Simulation summary

| compound | space group | system | observed | functional | V/N [Å^3/atom] |
|---|---|---|---|---|---|
| demicheleite-(Br) (BiSBr) | - | -3% biaxial strain parallel to (100) | unstrained BiSBr (Pnma): volume = 26.00 Å³/atom (diffraction) | PET-OMat-S+D3(BJ) (machine-learned potential) | 25.9 |
| Hf2ZrTiO8 | P2 | - | - | DFT (PBE) | 13.6 |